DFT results

K3GdI6 [P21/c] was studied in r2SCAN+rVV10 (remark: the magnetic order is undecided), where its maximum local magnetic moment equals 7.00 μB, its saturation magnetization equals 0.19 T and its energy of the lowest non-ferromagnetic order relative to the ferromagnetic state equals 0.0 meV per magnetic atom.
Within r2SCAN+D4, LaHg2 [P6/mmm] is found to have a maximum local magnetic moment of 0.13 μB, a saturation magnetization of 0.04 T, an abs(P(EF)) of 25 % and an energy of the lowest non-ferromagnetic order relative to the ferromagnetic state of 8 meV per magnetic atom.
Sr8Fe8O23 [I4/mmm] was studied in r2SCAN (remark: the magnetic order is undecided), where its maximum local magnetic moment equals 3.70 μB, its saturation magnetization equals 0.41 T, its abs(P(EF)) equals 74 % and its energy of the lowest non-ferromagnetic order relative to the ferromagnetic state equals -48 meV per magnetic atom.
Within r2SCAN, Li3Mn4Fe2O12 [P-1] is found to have a maximum local magnetic moment of 3.89 μB, a saturation magnetization of 0.17 T and an energy of the lowest non-ferromagnetic order relative to the ferromagnetic state of -60 meV per magnetic atom.
MgV4O10 [P-1] was studied in r2SCAN (remark: the magnetic order is undecided), where its maximum local magnetic moment equals 0.71 μB, its saturation magnetization equals 0.13 T and its energy of the lowest non-ferromagnetic order relative to the ferromagnetic state equals 0.0 meV per magnetic atom.
Within HSE06, Cs24Cr7MoO28 [P1] (remark: the magnetic order is undecided) is found to have a maximum local magnetic moment of 2.11 μB, a saturation magnetization of 0.03 T and an energy of the lowest non-ferromagnetic order relative to the ferromagnetic state of -24.6 meV per magnetic atom.
Within r2SCAN+rVV10, TiTa4Nb4 [I4/mmm] is found to have a maximum local magnetic moment of 0.56 μB, a saturation magnetization of 0.00 T, an abs(P(EF)) of 0.00 % and an energy of the lowest non-ferromagnetic order relative to the ferromagnetic state of -10 meV per magnetic atom.
Within HSE06, AlZr8Ge7O32 [I-4] (remark: the magnetic order is undecided) is found to have a maximum local magnetic moment of 0.13 μB and a saturation magnetization of 0.02 T.
Within r2SCAN+U, barium hexaferrite (BaFe12O19) is found to have a maximum local magnetic moment of 3.96 μB, a saturation magnetization of 0.66 T and an energy of the lowest non-ferromagnetic order relative to the ferromagnetic state of -231 meV per magnetic atom. Experimentally, it has an ordered moment of 4.27 μB (single crystal, for Fe, 4 K, single-crystal neutron diffraction) and a saturation magnetisation of 0.4775 T (M structure (magnetoplumbite), 293 K).
CaLaFeSnO6 [Pc] was studied in HSE06, where its maximum local magnetic moment equals 4.05 μB, its saturation magnetization equals 0.00 T and its energy of the lowest non-ferromagnetic order relative to the ferromagnetic state equals -16 meV per magnetic atom.
Within r2SCAN+rVV10, ScVSi [P4/nmm] (remark: the magnetic order is undecided) is found to have a maximum local magnetic moment of 0.22 μB, a saturation magnetization of 0.14 T, an abs(P(EF)) of 27 % and an energy of the lowest non-ferromagnetic order relative to the ferromagnetic state of 3 meV per magnetic atom.
CaNi3 [R-3m] was studied in LDA (remark: the magnetic order is undecided), where its maximum local magnetic moment equals 0.26 μB, its saturation magnetization equals 0.00 T, its abs(P(EF)) equals 0.00 % and its energy of the lowest non-ferromagnetic order relative to the ferromagnetic state equals -1 meV per magnetic atom.
Within r2SCAN, Mn2Co3Si [Cmmm] is found to have a maximum local magnetic moment of 3.29 μB, a saturation magnetization of 1.59 T, an abs(P(EF)) of 72 % and an energy of the lowest non-ferromagnetic order relative to the ferromagnetic state of 41 meV per magnetic atom.
Within r2SCAN, Y4C [P-3m1] (remark: the magnetic order is undecided) is found to have a maximum local magnetic moment of 0.34 μB, a saturation magnetization of 0.13 T, an abs(P(EF)) of 9 % and an energy of the lowest non-ferromagnetic order relative to the ferromagnetic state of 0.0 meV per magnetic atom.
Within r2SCAN, CaCu5-type LaNi5 is found to have a maximum local magnetic moment of 0.50 μB, a saturation magnetization of 0.25 T, an abs(P(EF)) of 56 % and an energy of the lowest non-ferromagnetic order relative to the ferromagnetic state of 26 meV per magnetic atom.
Within r2SCAN, G-phase Sc6Co16Si7 is found to have a maximum local magnetic moment of 1.24 μB, a saturation magnetization of 0.00 T, an abs(P(EF)) of 0.00 % and an energy of the lowest non-ferromagnetic order relative to the ferromagnetic state of -17 meV per magnetic atom.